[PET-OMat-S+D3(BJ) (machine-learned potential)] zinc-blende CdTe (F-43m), +0.75% biaxial strain in the (111) plane: energy difference ΔE with respect to the unstrained lattice = 0.678 meV/atom, half-trace of the in-plane stress tensor (compression negative) = 0.442 GPa
[PET-OMat-S (machine-learned potential)] ScInN2 (R3m): minimum optical phonon frequency ω_min at the Γ point (imaginary modes negative) = 106.4 1/cm
[PBEsol0] rock-salt strontium selenide, under an applied pressure of 4 GPa: calculated Eg = 3.78 eV [observed: SrSe (Fm-3m) at ambient pressure: band gap 3.81 eV (single crystal, optical spectra)]
[PET-OMAD-S (machine-learned potential)] tetragonal HgCdS2 (P-4m2): polycrystalline transverse sound velocity = 1.586 km/s, Debye temperature (elastic) = 182.3 K
[MACE-MPA-0 (machine-learned potential)] cubic lithium iodide, +2% [001] uniaxial strain: volume per atom = 27.9 Å3/atom [observed: unstrained LiI (Fm-3m): volume 27.00 Å³/atom (diffraction)]
[HSE06@PBE] cubic aluminum phosphide, +2% [001] uniaxial strain: calculated Eg (direct) = 4.034 eV [observed: unstrained AlP (zincblende, F-43m): smallest direct gap 3.63 eV (4 K, optical)]
[DFT (PBEsol)] trigonal Cd2CaP2 (P-3m1): minimum optical phonon frequency ω_min at the Γ point (imaginary modes negative) = 76.08 1/cm, orientation-averaged phonon thermal conductivity at 300 K = 3.545 W/(m·K), phonon thermal conductivity perpendicular to the c-axis at 300 K = 3.810 W/(m·K), lattice contribution to the c-axis thermal conductivity at 300 K = 3.015 W/(m·K), isotopically pure lattice thermal conductivity κ_pure at 300 K, averaged over x, y and z = 3.595 W/(m·K)
[DFT (PBEsol)] ScAuC (P63mc): electron band mass = 0.53 m₀